Formula	Symmetry	Case	measured	Theory	Remark	Volume per atom [Å^3/atom]
ordered In<sub>0.5</sub>Ga<sub>0.5</sub>Se	P4/mmm, tetragonal	under biaxial strain of +4.5% in the (001) plane	-	PET-OMAD-S (machine-learned potential)	-	23.7
Pb<sub>3</sub>Zr<sub>2</sub>TiO<sub>9</sub>	Amm2, orthorhombic	under biaxial strain of -1.5% in the (100) plane	-	r2SCAN+rVV10	-	13.5
Sc<sub>3</sub>GaAl<sub>2</sub>N<sub>6</sub>	Cm, monoclinic	-	-	r²SCAN	-	12.6
In<sub>3</sub>GaTe<sub>2</sub>Se<sub>2</sub>	P3m1, trigonal	+0.5% strain applied along the [1-100] axis	-	SevenNet-0+D3(BJ) (machine-learned potential)	-	31.2
RuPdNi<sub>2</sub>Ge<sub>4</sub>	Pm, monoclinic	-	-	PBEsol	-	14.2
wurtzite indium(III) arsenide	P6<sub>3</sub>mc, hexagonal	-	InAs (F-43m): volume = 27.79 Å³/atom (diffraction)	PET-OMat-S+D3(BJ) (machine-learned potential)	-	28.6
δ′-niobium mononitride	P6<sub>3</sub>/mmc, hexagonal	-	volume = 10.55 Å³/atom (diffraction)	PBE	-	10.7
ordered CdTe<sub>0.5</sub>Se<sub>0.5</sub>	P-4m2, tetragonal	-	-	PET-OMat-S (machine-learned potential)	-	33.0
LiPt<sub>6</sub>Mg	P4/mmm, tetragonal	-	-	r²SCAN	-	14.7
B1 strontium sulphide	-	+1% strain applied along the [001] axis	unstrained SrS (Fm-3m): volume = 27.27 Å³/atom (diffraction)	LAK	-	28.2
alpha-cristobalite SiO2	P41212	+3.6% biaxial strain in the (001) plane	unstrained SiO2 (P41212): volume = 14.27 Å³/atom (296 K, diffraction)	revPBE+D3(BJ)	-	13.9
CuTe	F-43m	-	CuTe (Pmmn): volume = 21.37 Å³/atom (diffraction)	SevenNet-l3i5 (machine-learned potential)	-	25.1
SrCdZnAs<sub>2</sub>	P3m1, trigonal	under biaxial strain of +1% in the (0001) plane	-	PBEsol	-	23.8
B27 titanium monosilicide	-	under biaxial strain of +1% in the (100) plane	-	PBEsol	-	14.7
InB4AsSb4	R3m	-	-	PBE	-	20.9
layered perovskite Sr<sub>2</sub>MoO<sub>4</sub>	I4/mmm, tetragonal	-	-	r²SCAN	-	14.1
Ca3Mn7BC	P-3m1	-	-	PBE	-	15.4
HgMnS<sub>2</sub>	R3m, rhombohedral	-	-	SevenNet-0 (machine-learned potential)	not the ground state	24.5
RhNiAs	P4/nmm, tetragonal	-	volume = 13.05 Å³/atom (diffraction)	PBEsol	-	12.9
rocksalt zinc(II) oxide	Fm-3m, cubic	-	ZnO (P63mc): volume = 11.90 Å³/atom (293 K, diffraction)	PBEsol	-	9.8
cubic potassium fluorosilicate	Fm-3m, cubic	-1.5% strain applied along the [111] axis	unstrained K2SiF6 (Fm-3m): volume = 14.95 Å³/atom (298 K, diffraction)	LDA	-	13.0
LuCdAlC<sub>2</sub>	P-4m2, tetragonal	-	-	PBE	-	16.3
Ru<sub>2</sub>PdNiSi<sub>2</sub>	P-6m2, hexagonal	-	-	MACE-MPA-0 (machine-learned potential)	-	12.8
CdHgSTe	P3m1, trigonal	-1.2% strain applied along the [0001] axis	-	Stillinger-Weber (force field)	-	28.9
ferroelectric sodium nitrite	-	+2% strain applied along the [010] axis	unstrained NaNO2 (Imm2): volume = 13.92 Å³/atom (diffraction)	PBE+D3	-	13.6
Ni<sub>3</sub>ZnO<sub>4</sub>	Pm-3n, cubic	-	-	PBE	-	9.6
bismuth selenobromide	Pnma, orthorhombic	+0.8% strain applied along the [100] axis	-	PBE+D3(BJ)	-	29.2
V2Fe21B6	Fm-3m	-	-	PBE	-	10.2
ordered Hg<sub>0.25</sub>Zn<sub>0.75</sub>Te	P3m1, trigonal	-	-	PET-OMAD-S (machine-learned potential)	-	29.6
InGa2Sb3	C222	-	-	r²SCAN	-	30.9
ZnTlGaO4	R3m	-	-	PBEsol	-	12.3
Heusler MnNi2Sn	Fm-3m	-	volume = 13.91 Å³/atom (diffraction)	PBE	-	13.9